crystal; symmetry; case; functional; remark; V/N [A^3/atom]; experiment
trigonal Al4Ga3InN8; P3m1; -; r²SCAN; -; 11.4; -
monoclinic CdNa6Sn2; C2/m; -; r²SCAN; -; 28.9; -
trigonal CSi; P3m1; -; GFN1-xTB (tight binding); -; 11.3; CSi (R3m): volume 10.33 Å³/atom (diffraction)
tetragonal Ag4Ga3; I4mm; -; BEEF-vdW; -; 18.7; -
Mg4ZrScFe2Rh8; I4/mmm; -; PET-OMat-S (machine-learned potential); -; 15.1; -
tetragonal KNb2O6Sc; I-42m; -; r²SCAN; -; 12.1; -
orthorhombic CdO4Se; Pmn21; -; PBEsol; -; 13.6; -
orthorhombic Co3Lu2NiSi4; C222; -; PBEsol; -; 13.8; -
hexagonal Cu2Ga2HfZr; P-6m2; -; BEEF-vdW; -; 16.7; -
α-P2Zn3; P42/nmc; -; PBEsol; -; 17.8; volume 18.59 Å³/atom (diffraction)
stannite-type Cu2SiTe4Zn; -; -; r²SCAN; -; 26.6; -
orthorhombic BaO6SrZr2; Imm2; uniaxially strained by -2% along [100]; PET-MAD-S 1.6 (machine-learned potential); -; 14.2; -
CoIr3Ge2; P-6m2; -; PET-OMat-S (machine-learned potential); -; 14.1; -
orthorhombic Pb3SSeSnTe2; Pmm2; +1.6% equibiaxial strain in (001); PET-OMAD-S (machine-learned potential); -; 30.4; -
trigonal AlGa2Pt2Sc; P-3m1; -; PBEsol; -; 15.9; -
orthorhombic C8H6Br2N2; Pca21; -; r²SCAN+D3(BJ); -; 11.8; -
tetragonal Co2Ge2U; I4/mmm; +1.6% equibiaxial strain in (001); r²SCAN; doubtful; 16.2; unstrained Co2Ge2U (I4/mmm): volume 15.81 Å³/atom (diffraction)
tetragonal Au5Ta; P4/mmm; uniaxially strained by +1.5% along [100]; OFR2; -; 17.2; -
tetragonal CoGeMn; I4mm; -; SevenNet-l3i5 (machine-learned potential); doubtful: it relaxed to a cell whose proportions differ from the given one's by over 8%; 12.6; -
orthorhombic AuBiCs2; Cmcm; -; PET-OMat-S (machine-learned potential); -; 46.5; -
rhombohedral C7Hf3Si4; R3m; -; PBEsol; -; 12.5; -
In7Pb5; Pmm2; +0.75% biaxial strain in the (001) plane; PET-MAD-S 1.6 (machine-learned potential); -; 28.4; -
orthorhombic PbSe2Sn; Amm2; -; r²SCAN+rVV10; -; 27.5; -
monoclinic Mg2Pb3S5; C2/m; -; PBEsol; -; 22.6; -
trigonal BaSi2; P-3m1; uniaxially strained by -1% along [1-100]; r²SCAN; -; 25.4; unstrained BaSi2 (P-3m1): volume 25.20 Å³/atom (diffraction)
hexagonal CrSi2; -; -; PBEsol; -; 11.7; volume 12.02 Å³/atom (diffraction)
cristobalite-like GeSe2; I-42d; -; PBEsol; -; 26.9; -
hexagonal MoN2Zn; P63/mmc; -; PBEsol; -; 9.6; -
monoclinic AuGe2Pd8; C2/m; -; PBEsol; -; 14.9; -
trigonal CaK2Se2; P-3m1; -; PBEsol; -; 30.7; -
rhombohedral Ga5In2PSb6; R3m; -; optPBE-vdW; -; 30.9; -
monoclinic Al2Cd2F2GeO8Si; C2; -; r²SCAN; -; 10.9; -